## PtNi$_{3}$Rh$_{4}$Ge$_{4}$ (P-43m, #215), P = 12 GPa
AM05 results
density of states within about 0.4 eV of the Fermi level: 0.435 states/eV per atom

## MoMg$_{2}$N$_{3}$ (C2/c, #15)
DFT-PBEsol results
density of states within about 0.4 eV of the Fermi level: 0.174 states/eV per atom

## AlRu$_{4}$Nb$_{2}$Ti (R-3m, #166), R-3m atomic arrangement with 100% mixed pairs
r2SCAN+SOC results
density of states within about 0.4 eV of the Fermi level: 0.525 states/eV per atom

## Nb$_{2}$TaSi$_{6}$ (I2$_{1}$2$_{1}$2$_{1}$, #24), I212121 atomic arrangement with 33% mixed pairs
r2SCAN+rVV10 results
density of states within about 0.4 eV of the Fermi level: 0.296 states/eV per atom
energy relative to the C222 order: 0.090 meV/atom

## MgFeCu2N (P4/mmm)
DFT-PBEsol results
density of states within about 0.4 eV of the Fermi level: 0.524 states/eV per atom

## Mg$_{3}$AuRh$_{4}$ (I4$_{1}$/amd, #141), P = 2.5 GPa
DFT (LDA) results
density of states within about 0.4 eV of the Fermi level: 0.857 states/eV per atom

## In2Ti2Al3Sb7 (R3m)
DFT-r2SCAN results
density of states within about 0.4 eV of the Fermi level: 0.250 states/eV per atom
spin polarisation near the Fermi level: 31.94 %
largest spin moment on one atom: 1.121 μB

## GaAlAu$_{6}$Sr$_{4}$ (Fmm2, #42)
DFT (LDA) results
density of states within about 0.4 eV of the Fermi level: 0.520 states/eV per atom

## Ta3NbW2C3 (P3m1), P3m1 order with 25% unlike pairs
mBEEF results
density of states within about 0.4 eV of the Fermi level: 0.340 states/eV per atom

## Ba2Pd3As3 (Immm)
DFT-HSE06 results
density of states within about 0.4 eV of the Fermi level: 0.255 states/eV per atom

## Ta$_{2}$Bi$_{2}$O$_{7}$ (Fd-3m, #227), in the Bi$_{2}$Ir$_{2}$O$_{7}$ lattice
DFT-r2SCAN results
density of states within about 0.4 eV of the Fermi level: 0.515 states/eV per atom

## Sr2FeO3Cl (P4/nmm), on the lattice of Ca2FeO3Cl
r2SCAN+D3(BJ) results
density of states within about 0.4 eV of the Fermi level: 0.159 states/eV per atom
spin polarisation near the Fermi level: -60.00 %
largest spin moment on one atom: 3.882 μB
expt.: Sr2FeO3Cl (P4/nmm): ordered moment = 3.93 μB (for Fe, at 4 K, by neutron diffraction, on a powder)

## ReSnNb$_{2}$Se$_{8}$ (Cm, #8), uniaxial strain ∥ [010]: +2.25%, transverse dimensions constant
rev-vdW-DF2 results
remark: doubtful: the average over energy may be far from the value at the Fermi level itself, and can even change the other way
density of states within about 0.4 eV of the Fermi level: 0.448 states/eV per atom

## MnIr4Ge6 (I-42m), on the lattice of MnCo4Ge6
vdW-DF-cx results
density of states within about 0.4 eV of the Fermi level: 0.258 states/eV per atom
spin polarisation near the Fermi level: -30.32 %
largest spin moment on one atom: 3.804 μB

## GaAlNi$_{6}$Si$_{4}$ (P6/mmm, #191)
DFT-PBEsol results
density of states within about 0.4 eV of the Fermi level: 0.358 states/eV per atom
shear modulus (Hill average): 88.60 GPa
Young's modulus (Hill average): 227.4 GPa
elastic constant C11: 298.1 GPa
elastic constant C12: 124.4 GPa
elastic constant C13: 93.04 GPa

## SrCuTeO6 (P312)
PBEsol+D3(BJ) results
remark: doubtful: the run may have ended in a false, metastable or unconverged electronic or spin state
density of states within about 0.4 eV of the Fermi level: 0.512 states/eV per atom
largest spin moment on one atom: 0.000 μB

## Ca3Ta2O3S4 (P63)
DFT-PBEsol results
remark: doubtful: the average over energy may be far from the value at the Fermi level itself, and can even change the other way
density of states within about 0.4 eV of the Fermi level: 0.274 states/eV per atom

## Co$_{5}$O$_{8}$ (F-43m, #216)
MVS results
density of states within about 0.4 eV of the Fermi level: 0.646 states/eV per atom
spin polarisation near the Fermi level: -75.03 %
largest spin moment on one atom: 2.949 μB

## Ru$_{3}$Mn$_{8}$Nb (P3m1, #156)
DFT-HSE06 results
density of states within about 0.4 eV of the Fermi level: 0.731 states/eV per atom

## Pb2Bi2S5 (P-3m1), P-3m1 order with 0% unlike pairs
rev-vdW-DF2 results
density of states within about 0.4 eV of the Fermi level: 0.449 states/eV per atom
energy relative to the P-3m1 order with 29% unlike pairs: 139.5 meV/atom

## NiCr$_{5}$Te$_{8}$ (P2/m, #10), -1.5% biaxial strain parallel to (001)
SOGGA11 results
density of states within about 0.4 eV of the Fermi level: 0.537 states/eV per atom
spin polarisation near the Fermi level: 34.90 %
largest spin moment on one atom: 2.883 μB

## BaCo2GaAs (Cmme), spins ferromagnetic
DFT-PBEsol results
density of states within about 0.4 eV of the Fermi level: 0.732 states/eV per atom
spin polarisation near the Fermi level: 2.12 %
largest spin moment on one atom: 0.256 μB

## ZnAgCaSi$_{2}$ (F222, #22), ordered I-4m2 structure
AM05 results
density of states within about 0.4 eV of the Fermi level: 0.208 states/eV per atom

## Ga$_{2}$ZnBaGe (C2, #5)
OFR2 results
density of states within about 0.4 eV of the Fermi level: 0.308 states/eV per atom

## HfTa2Pt2S10 (C2/m), +4.5% biaxial strain in the (001) plane
rev-vdW-DF2 results
density of states within about 0.4 eV of the Fermi level: 0.330 states/eV per atom
energy relative to the unstrained cell: 19.28 meV/atom
mean in-plane stress, positive in tension: 3.280 GPa

## Pb3Nb2SnO9 (P-3m1)
GAM results
density of states within about 0.4 eV of the Fermi level: 0.373 states/eV per atom

## ZrSn3S7Te (P3m1)
rev-vdW-DF2 results
density of states within about 0.4 eV of the Fermi level: 0.216 states/eV per atom

## In$_{2}$Au$_{3}$Pd$_{2}$Ni$_{2}$ (P1, #1), ordered Cm structure
HSEsol+SOC results
density of states within about 0.4 eV of the Fermi level: 0.341 states/eV per atom

## MoTaV$_{4}$Zr$_{2}$Ge$_{4}$ (I4mm, #107)
DFT-r2SCAN results
density of states within about 0.4 eV of the Fermi level: 0.500 states/eV per atom
shear modulus (Hill average): 74.25 GPa
Young's modulus (Hill average): 195.8 GPa
elastic constant C11: 387.7 GPa
elastic constant C12: 42.33 GPa
elastic constant C13: 103.5 GPa

## PdHf (Pmma, #51)
HSE12s results
density of states within about 0.4 eV of the Fermi level: 0.602 states/eV per atom

## MgHf4TiNi6 (Imm2)
DFT-r2SCAN results
density of states within about 0.4 eV of the Fermi level: 0.703 states/eV per atom

## Al$_{3}$Cu$_{8}$CoTi$_{4}$ (P4/mmm, #123), P = 16 GPa
optB88-vdW results
density of states within about 0.4 eV of the Fermi level: 0.754 states/eV per atom
spin polarisation near the Fermi level: -10.41 %
largest spin moment on one atom: 1.090 μB